Computed values

crystal	space group	system	theory	computed bandgap energy [eV]	measured
Nb1 S2 Te2 W1	-	sheet, -0.5% in-plane biaxial strain	MS2	0.00	-
Au1 Li1 Sb1	P-43m	-	r2SCAN+D3(BJ)	0.00	-
Al1 Lu1 O3	R3c	-	DFT-PBEsol	5.08	-
Cd1 Mo1 O6 Te1	P-421m	biaxially strained by +2.4% in the (001) plane, cell otherwise fixed	HSE06@PBE	4.64	unstrained Cd1 Mo1 O6 Te1 (tetragonal, P-421m): band gap = 3.59 eV
O5 Ta2	C2/m	-	PBE0	5.40	O5 Ta2 (phase not stated): band gap = 3.85 eV (crystalline)
Pt1 S4 Ti1	P2/m	using the ZrPtS4 cell parameters	DFT (LDA)	0.20	-
NaMgSb	P4/nmm	-	DFT-HSE06	1.65	-
BeCl2	P-3m1	+0.8% uniaxial strain along [1-100]	HSE06@PBE	7.17	-
Co2 Ge1 Ni2 Si1	P3m1	-	DFT-PBEsol	0.00	-
Ni1 Ru2	P-3m1	-	DFT-r2SCAN	0.00	-
Co2 Ge1 Si1	P21	under +0.75% shear between [010] and [001]	DFT-PBEsol	0.00	-
Ca1 Mg2 N2	P-3m1	-	DFT-PBE	2.01	band gap = 3.2 eV (trigonal P-3m1, powder, 300 K, diffuse reflectance)